Simulation summary

1. tetragonal ruthenium diselenide (space group P42/mnm): PBEsol density of states within about 0.2 eV of the Fermi level 0.455 states/eV per atom
2. B2 RhGa (space group Pm-3m): LDA density of states within about 0.2 eV of the Fermi level 0.408 states/eV per atom, mean Fermi velocity 4.839 10⁵ m/s
3. trigonal InAsAlP3 (space group P3m1): RPBE (remark: doubtful) density of states within about 0.2 eV of the Fermi level 0.158 states/eV per atom
4. δ-AuSn (space group P63/mmc): PBEsol density of states within about 0.2 eV of the Fermi level 0.318 states/eV per atom, mean Fermi velocity 11.39 10⁵ m/s, Drude plasma energy (mean over directions) 7.367 eV, Drude plasma energy (in the basal plane) 7.586 eV, Drude plasma energy (along c) 6.908 eV, resistivity times mean free path, ρλ (mean over directions) 10.91 10⁻¹⁶ Ω m²
5. monoclinic CuAl5 (space group P2/m), in the unit cell of AgAl5: PBEsol density of states within about 0.2 eV of the Fermi level 0.386 states/eV per atom, Drude plasma energy (mean over directions) 9.319 eV, resistivity times mean free path, ρλ (mean over directions) 7.062 10⁻¹⁶ Ω m²
6. B2 ScAg, ε = +3% along [001], all other strain components zero: r2SCAN density of states within about 0.2 eV of the Fermi level 0.734 states/eV per atom, mean Fermi velocity 5.083 10⁵ m/s, Drude plasma energy (mean over directions) 5.252 eV, Drude plasma energy (in the basal plane) 5.200 eV, Drude plasma energy (along c) 5.355 eV, resistivity times mean free path, ρλ (mean over directions) 10.25 10⁻¹⁶ Ω m²
7. SrAl2Si2 (space group P-3m1): LDA density of states within about 0.2 eV of the Fermi level 0.154 states/eV per atom
8. tetragonal Ti2Cd (space group I4/mmm), under biaxial strain of +1.6% in the (001) plane, other dimensions fixed: r2SCAN density of states within about 0.2 eV of the Fermi level 0.551 states/eV per atom, mean Fermi velocity 2.812 10⁵ m/s, Drude plasma energy (mean over directions) 2.964 eV, Drude plasma energy (along c) 2.772 eV, resistivity times mean free path, ρλ (mean over directions) 21.54 10⁻¹⁶ Ω m², resistivity times mean free path, ρλ (in the basal plane) 18.11 10⁻¹⁶ Ω m²
9. TiH2 (space group I4/mmm), on the lattice of HfH2: r2SCAN density of states within about 0.2 eV of the Fermi level 0.283 states/eV per atom, mean Fermi velocity 2.973 10⁵ m/s
10. cubic BePd (space group Pm-3m), in the unit cell of BeNi: PBEsol density of states within about 0.2 eV of the Fermi level 0.269 states/eV per atom, mean Fermi velocity 7.080 10⁵ m/s
11. alpha-Sn (space group Fd-3m), -3% biaxial strain in the (001) plane: PBEsol density of states within about 0.2 eV of the Fermi level 0.071 states/eV per atom, energy relative to the unstrained cell 12.25 meV/atom, mean in-plane stress, positive in tension -1.973 GPa
12. trigonal AuCu2In (space group P-3m1): PBEsol density of states within about 0.2 eV of the Fermi level 0.302 states/eV per atom, mean Fermi velocity 9.153 10⁵ m/s, shear modulus (Hill average) 21.78 GPa, Young's modulus (Hill average) 61.49 GPa, elastic constant C11 121.3 GPa, elastic constant C12 103.1 GPa
13. cubic vanadium (space group Im-3m): PBE density of states within about 0.2 eV of the Fermi level 1.707 states/eV per atom, mean Fermi velocity 4.086 10⁵ m/s, Drude plasma energy (mean over directions) 8.425 eV, resistivity times mean free path, ρλ (mean over directions) 3.365 10⁻¹⁶ Ω m², shear modulus (Hill average) 41.47 GPa, Young's modulus (Hill average) 115.8 GPa [experiment: plasma energy = 5.16 eV (Drude fit by eye to infrared optical constants), shear modulus = 46.7 GPa (A2), Young's modulus = 128 GPa (bcc, 298 K)]
14. trigonal Ta2WCN2 (space group P3m1): r2SCAN density of states within about 0.2 eV of the Fermi level 0.077 states/eV per atom, shear modulus (Hill average) 259.3 GPa, Young's modulus (Hill average) 630.0 GPa, elastic constant C11 680.2 GPa, elastic constant C12 228.8 GPa, elastic constant C13 156.0 GPa
15. tetragonal Ti2RuCu (space group P4/mmm): LDA density of states within about 0.2 eV of the Fermi level 0.930 states/eV per atom, mean Fermi velocity 2.717 10⁵ m/s
16. rock-salt hafnium nitride (space group Fm-3m), (110)-plane biaxial strain: +2.4%: PBEsol density of states within about 0.2 eV of the Fermi level 0.304 states/eV per atom, mean Fermi velocity 10.68 10⁵ m/s, Drude plasma energy (mean over directions) 8.992 eV, resistivity times mean free path, ρλ (mean over directions) 6.852 10⁻¹⁶ Ω m², energy relative to the unstrained cell 21.21 meV/atom, mean in-plane stress, positive in tension 11.77 GPa [experiment: HfN (Fm-3m): plasma energy = 8.01 eV (film, 295 K, Drude-Lorentz fit to published optical spectra)]